First-principles data

| Compound | Space group | System | observed | Theory | Remark | Result |
|---|---|---|---|---|---|---|
| silicon ditelluride (SiTe₂) | Ibam | +1.5% equibiaxial strain in (001), other strain components zero | - | vdW-DF-cx | - | calculated electronic band gap 0.00 eV |
| CaBe5As4 | P-3m1 | - | - | PET-MAD-S 1.6 (machine-learned potential) | without LO-TO splitting | highest Γ-point phonon frequency 503 cm⁻¹ |
| Al2 As3 In1 | I4̄m2 | - | - | r2SCAN meta-GGA | - | unit cell dimension a 4.111 Å; length of lattice vector c 17.46 Å; calculated density 4.430 g/cm³; avg. NN distance r_NN 2.493 Å |
| Au2 Nb3 Ti3 | R32 | - | - | HSE06 hybrid DFT | doubtful: it includes the strain energy of another functional's geometry | formation energy per atom -0.28 eV/atom |
| Mg2Zn3O5 | I4/mmm | +2% biaxial strain in the (001) plane | - | PET-OMAD-S+D3(BJ) (machine-learned potential) | - | elastic strain energy 6.661 meV/atom; mean in-plane normal stress in the tension-positive convention 5.357 GPa |
| zirconium orthogermanate (ZrGeO₄) | Pmn2₁ | - | - | DFT (PBEsol) | - | CBM effective mass 0.39 m_0 |
| inverse Heusler Mn₂FeGa | F4̄3m | (001) in-plane biaxial strain of -3% | unstrained Mn2FeGa (tetragonal Heusler (D0_22-type), I4/mmm): saturation moment per atom 0.1775 μB (5 K, magnetometry) | PBEsol+SOC | - | net magnetic moment μ 1.27 μB per atom |
| YAg4Ga | F-43m | - | - | r2SCAN meta-GGA | - | V/N 19.4 Å^3/atom |
| Cu1 Ga1 O6 Sn2 | R3 | - | - | DFT (PBEsol) | - | VRH shear modulus G 58.49 GPa; aggregate Young's modulus Y (VRH) 156.1 GPa; elastic modulus C11 294.5 GPa; elastic modulus C12 149.3 GPa; elastic modulus C13 92.38 GPa; elastic modulus C33 202.6 GPa |
| Ge1 S2 Se2 Si1 | P2₁ | - | - | BEEF-vdW | - | CBM effective mass 1.38 m_0 |
| wurtsalt ZnZrN₂ | - | at p = 10 GPa | - | DFT (PBEsol) | - | lowest optical phonon frequency at Γ (imaginary shown as negative) 109.9 cm⁻¹ |
| Au3 Cu1 | P4/mmm | - | - | DFT-LDA | - | density of states within about 0.2 eV of the Fermi energy 0.274 states/eV per atom |